Simulation summary

GGA-PBEsol run on tetragonal KCdSb [P4/nmm] finished: volume = 31.1 Å³/atom
GGA-PBEsol run on C14 YOs2 [P63/mmc], (10-10) surface, 4.5 Å film finished: surface energy = 2.35 J/m2
GGA-PBEsol run on BiYO2Te [I4mm], (100) surface, 3.9 Å film finished: ionization energy = 4.50 eV
PET-OMat-S (machine-learned potential) run on rhombohedral PbSi3GeC5 [R3m] finished: elastic constant C44 = 105.2 GPa, highest zone-centre vibration of the computed cell = 897.1 cm⁻¹, energy of mixing from PbSi4C5 and PbGe4C5 in the R3m structure = 4.163 meV/atom
PBE+D3(BJ) run on trigonal WSeTe [P-3m1], two-dimensional structure, 2-layer-thick film finished: electron affinity = 4.06 eV
PET-OMAD-S+D3(BJ) (machine-learned potential) run on monoclinic Sb2S3 [C2/m], two-dimensional structure, 2-layer-thick film finished: cleavage energy = 0.55 J/m2
MEAM (force field) run on monoclinic PtNi6 [C2/m] (remark: without LO-TO splitting) finished: highest zone-center phonon frequency = 270 cm-1
r²SCAN run on trigonal Si3CGe2 [P3m1], Ga replacing Si (next to 3 C and 1 Ge), +2.25% biaxial strain in the (0001) plane (indexed on the ordered cell), 16.7% Ga doping finished: density of states within about 0.4 eV of the Fermi level = 0.182 states/eV per atom
PBE+rVV10L run on CoNiSi4 [C2/m] finished: density of states within about 0.4 eV of the Fermi level = 0.183 states/eV per atom
HSE03 run on orthorhombic ordered Sn0.5Si0.5O2 [Cmmm], neutral O-site vacancy (3-fold site), 24-atom supercell finished: computed widest gap near the Fermi level = 3.313 eV, computed gap between filled and empty levels = 3.313 eV
PET-MAD-S 1.6 (machine-learned potential) run on beta-Si3N4 finished: formation energy = -1.31 eV/atom; vs measured: formation enthalpy -828 kJ/mol (powder, 298.15 K, fluorine combustion calorimetry)
LDA run on tetragonal Hf3Ge2(100) [P4/mbm], 3.5 Å thick film finished: density of states within about 0.2 eV of the Fermi level = 1.288 states/eV per atom
r²SCAN run on cubic ordered InAs0.25P0.75 [P-43m] finished: lattice constant a = 5.954 Å
optB86b-vdW run on Sc2GeSiO7 [Cm] finished: mean electron effective mass = 2.29 m_e
GGA-PBE run on TaNbCN [R3m] finished: lattice constant a = 3.153 Å, lattice constant c = 15.51 Å, density = 11.19 g/cm³, mean distance to the nearest neighbour = 2.195 Å, shortest distance between two atoms = 2.168 Å
GGA-PBEsol run on clausthalite (PbSe), (110) surface plane, 19.8 Å thick film (remark: doubtful: the gap is so narrow that the bands may be crossed or inverted) finished: computed band gap = 0.07 eV; vs measured: bulk PbSe (rocksalt, Fm-3m): band gap 0.26 eV (direct)
GGA-PBEsol run on monoclinic ordered In0.5Ga0.25Al0.25As0.75P0.25(010) [Cm], 10.3 Å thick film finished: mean distance to the nearest neighbour = 2.445 Å, distance between the film's outermost nuclei = 8.899 Å, shortest distance between two atoms = 2.319 Å
GGA-PBE run on InGaAlP3 [P3m1], (11-20) surface, 8.0 Å film finished: electron affinity = 4.05 eV
LDA run on hexagonal WVS4 [P-6m2], neutral S-site vacancy (next to 3 W), 24-atom cell, μi = μi(pure element) (remark: doubtful: it includes the strain energy of another functional's geometry) finished: formation energy = 4.03 eV
HSE06@PBE run on K4ZnP2 [R-3m], (11-20) surface, 5.6 Å film finished: electron affinity = 1.36 eV
SevenNet-0 (machine-learned potential) run on In2Al2N3P [Pmm2], Zn substituting for Al (next to 2 N), 1 in 8 finished: substitution energy = 1.39 eV
PET-OMat-S (machine-learned potential) run on TaSiC2 [P3m1], Nb substituting for Ta (site 1 of 2), under +1.5% of biaxial strain in the (0001) plane (on the ordered crystal's own axes), 1 in 8 finished: substitution energy = 0.26 eV
GGA-PBEsol run on monoclinic Ga2Se3(010), 11.7 Å thick film finished: electron affinity = 4.13 eV
GGA-PBE run on YNbO4 [P21], (100) surface, 5.1 Å film finished: electron affinity = 4.13 eV
GGA-PBE run on gamma-AlH3(010), 11.1 Å thick film finished: ionization energy = 6.25 eV
HSE run on monoclinic MnPtS4 [P2/m], two-dimensional structure, 1-layer (remark: doubtful: the step to a band edge, which was taken from another method's bands, may not hold here) finished: electron affinity = 5.53 eV
PBE+D3(BJ) run on orthorhombic CrI2 finished: lattice constant a = 3.916 Å, lattice constant b = 7.313 Å, lattice constant c = 13.14 Å, density = 5.397 g/cm³, mean distance to the nearest neighbour = 2.746 Å, mean spacing of the layers = 6.570 Å; vs measured: a = 3.92, b = 7.572, c = 13.562 Å (orthorhombic layered, single crystal, 300 K, single-crystal X-ray diffraction, on the paper's own axes); CrI2 (monoclinic, C2/m): density 5.196 g/cm³
LDA run on γ-Y2Si2O7(010) [P21/c], 16.2 Å thick film finished: electron affinity = 2.69 eV
r²SCAN run on orthorhombic BaFe2S3(110) [Cmcm], 6.8 Å thick film finished: work function = 3.56 eV
PBE+D3(BJ) run on InGaSeTe [P3m1] finished: formation energy = -0.37 eV/atom
r2SCAN+rVV10 run on rhombohedral C [R-3m] finished: volume = 8.9 Å³/atom; vs measured: C (Fd-3m): volume 5.67 Å³/atom (323 K, diffraction)
GGA-PBEsol run on spinel Mg2SiO4, neutral Mg-site vacancy, 56-atom supercell finished: net spin moment of the cell = 2 μB, largest spin moment on one atom = 0.173 μB